barium nonahydridorhenate (P6<sub>3</sub>/mmc) by LDA -> formation energy per atom -0.55 eV per atom
TaCu (C2/m), uniaxially strained by -1% along [100] by PBEsol -> electronic DOS in a window of about ±0.2 eV centered on the Fermi energy 0.752 states/eV per atom, energy relative to the unstrained structure 0.315 meV/atom, σ (uniaxial, tension positive) -0.812 GPa
cubic boron arsenide (F-43m) by LAK (remark: without LO-TO splitting) -> ω<sub>max</sub>(Γ) 702 cm^-1; vs experiment: highest zone-centre phonon = 697.7 cm⁻¹ (zinc blende, single crystal, Raman spectroscopy)
BaMg<sub>2</sub>Bi<sub>2</sub> (P-3m1) by HSE06 -> theoretical bandgap energy 1.05 eV
CoAsO<sub>3</sub> (R3c) by MACE-MPA-0 (machine-learned potential) (remark: doubtful: it relaxed to a cell whose proportions differ from the given one's by over 8%) -> lowest ω<sub>opt</sub>(Γ) (< 0 if imaginary) -77.96 cm^-1
CaCu5-type SrCu<sub>5</sub>, under biaxial strain of +3% in the (0001) plane by PBE -> atomic volume 16.9 Å^3/atom; vs experiment: unstrained SrCu5 (P6/mmm): volume = 16.21 Å³/atom (diffraction)
Sc<sub>2</sub>InAlN<sub>4</sub> (R3m), R3m chemical order, 30% hetero-pairs by PBE -> directionally averaged hole effective mass (harmonic mean) 0.632 m₀, energy measured from that of the R-3m ordering with an unlike-pair fraction of 40% -5.735 meV/atom
zinc metasilicate (R32), uniaxially strained by +3.6% along [0001], zero transverse strain by LDA -> energy relative to the unstrained structure 15.25 meV/atom, σ (uniaxial, tension positive) 15.29 GPa
Sr<sub>2</sub>ZrTiO<sub>6</sub> (P4/mmm) by rigid-ion Morse (force field) -> atomic volume 13.2 Å^3/atom
Ni<sub>2</sub>PBr (P-4m2) by PET-OMat-S (machine-learned potential) -> atomic volume 17.5 Å^3/atom
NbMo (P2/m) by TPSS -> electronic DOS in a window of about ±0.2 eV centered on the Fermi energy 0.630 states/eV per atom
ordered Ge<sub>0.25</sub>Si<sub>0.75</sub>O<sub>2</sub> (Immm) by HSE06@PBE -> theoretical bandgap energy 5.57 eV
Ca<sub>3</sub>BiTaO<sub>7</sub> (I4mm), under 2 GPa by PET-MAD-S 1.6+D3(BJ) (machine-learned potential) -> atomic volume 15.3 Å^3/atom
2H-SiC (P63mc), at 12 GPa, started as wurtzite by revTPSS -> relative enthalpy ΔH vs. the P63mc polymorph (form 1) 4.32 meV/atom
CuPdSn (I4/mmm) by PBE -> formation energy per atom -0.26 eV per atom
ZrTi<sub>2</sub>CrC<sub>4</sub> (C2/m), under biaxial strain of -1% in the (001) plane by PBEsol -> unit cell dimension a 10.05 Å, unit-cell edge length b 3.057 Å, c-axis lattice parameter 5.319 Å, calculated density 5.912 g/cm^3, average nearest-neighbour interatomic distance 2.123 Å, minimum first-shell coordination distance d<sub>min</sub> of Ti 2.109 Å